Computed values

* Au3 Hf1 Hg1 Li1 in Cm: HISS calculated band gap 0.0 eV
* Ca1 Sc4 Zn5 in P4/mmm, (110) face, 7.1 Å film: DFT-r2SCAN workfunction 3.8 eV
* As2 W1 in Cmc21, (010) face, 17.6 Å film: MS-B86bl workfunction 4.7 eV
* Cs2SrZn2S4 in C2/m, (110) surface, 11.8 Å film: DFT-HSE06 calculated band gap 3.5 eV
* Ag2 Si1 Te3 in Cc: DFT-PBEsol lowest q = 0 optical phonon frequency ν_opt (minus sign if imaginary) 21.38 1/cm
* Ir1 Nb1 Ni4 in F-43m, neutral Ir vacancy, 24-atom cell, from the pure elements: AM05 (remark: doubtful: it includes the strain energy of another functional's geometry) defect formation enthalpy ΔHf 3.0 eV
* β-TeO3, Zn dopant on a Te site, 1 in 8: r2SCAN+D3(BJ) calculated largest energy gap near the Fermi level 1.311 eV, calculated energy gap between occupied and unoccupied states 0.000 eV [measured: undoped TeO3 (R-3c): band gap 3.1 eV (reanalysis of a published diffuse reflectance spectrum)]
* Al1 In1 N2 in R3m: DFT-r2SCAN lattice constant a 3.302 Å, lattice constant c 32.88 Å
* Ca1 Pt2 Y1 in Fm-3m: DFT-HSE06 calculated band gap 0.0 eV
* Ca3 N1 Te1 in Pm-3m, neutral Ca vacancy, 40-atom cell: LAK DOS within ~0.4 eV of EF 0.276 states/eV per atom
* Cu2 Ni2 Ru1 in R-3m, (10-11) face, 6.6 Å film: r2SCAN+SOC workfunction 4.7 eV
* Cu1 Sc1 Se2 in C2/m, (100) face, 12.5 Å film: DFT-r2SCAN ionization energy 5.0 eV